Calculated properties

According to HSE06, BiYO4 (P2/c) has a calculated electronic band gap of 2.15 eV.
At the r2SCAN+rVV10 level, Sn4CaTe5 (Immm) shows a calculated electronic band gap of 0.46 eV.
According to HSE06, ZnBa2TeO6 (Fm-3m) has a calculated electronic band gap of 2.62 eV. In the lab, ZnBa2TeO6 (12-layer polytype, R-3m) shows a band gap of 3.52 eV (powder, UV-visible absorption).
According to r2SCANh, nordenskiöldine (CaSnB2O6) has a calculated electronic band gap of 5.76 eV.